formula; space group; theory; remark; result; expt.
Mg2MnAl3; Ama2; r²SCAN; -; "maximum local moment m_max 3.12 Bohr magnetons; magnetisation μ_0M 0.00 T; spin polarization ratio at the Fermi energy (absolute value) 0.00 %; magnetic energy difference ΔE = E_other − E_FM (lowest-energy other order) -59 meV per magnetic atom"; -
Cr14Ni3Al4B14; Cmmm; r²SCAN; -; "maximum local moment m_max 0.70 Bohr magnetons; magnetisation μ_0M 0.00 T; spin polarization ratio at the Fermi energy (absolute value) 0.00 %; magnetic energy difference ΔE = E_other − E_FM (lowest-energy other order) -4 meV per magnetic atom"; -
Y3B; Cmcm; r²SCAN; the magnetic order is undecided; "maximum local moment m_max 0.06 Bohr magnetons; magnetisation μ_0M 0.03 T; spin polarization ratio at the Fermi energy (absolute value) 1 %"; -
Y8Si; C2/m; r²SCAN; -; "maximum local moment m_max 0.30 Bohr magnetons; magnetisation μ_0M 0.00 T; spin polarization ratio at the Fermi energy (absolute value) 0.00 %; magnetic energy difference ΔE = E_other − E_FM (lowest-energy other order) -11 meV per magnetic atom"; -
GaMo3N5; Pna21; r²SCAN; -; "maximum local moment m_max 0.81 Bohr magnetons; magnetisation μ_0M 0.00 T; spin polarization ratio at the Fermi energy (absolute value) 0.00 %; magnetic energy difference ΔE = E_other − E_FM (lowest-energy other order) -84 meV per magnetic atom"; -
rock salt GdO; -; r²SCAN; -; "maximum local moment m_max 6.94 Bohr magnetons; magnetisation μ_0M 0.00 T; spin polarization ratio at the Fermi energy (absolute value) 0.00 %; magnetic energy difference ΔE = E_other − E_FM (lowest-energy other order) -61 meV per magnetic atom"; -
NiHf2O5; P-1; r²SCAN+U; -; "maximum local moment m_max 1.71 Bohr magnetons; magnetisation μ_0M 0.00 T; magnetic energy difference ΔE = E_other − E_FM (lowest-energy other order) -2 meV per magnetic atom"; -
Ni(SCN)2; C2/m; r²SCAN+rVV10; the magnetic order is undecided; "maximum local moment m_max 1.47 Bohr magnetons; magnetisation μ_0M 0.21 T; magnetic energy difference ΔE = E_other − E_FM (lowest-energy other order) -3 meV per magnetic atom"; ordered moment = 1.75 μB (for Ni, 1.5 K, neutron powder diffraction)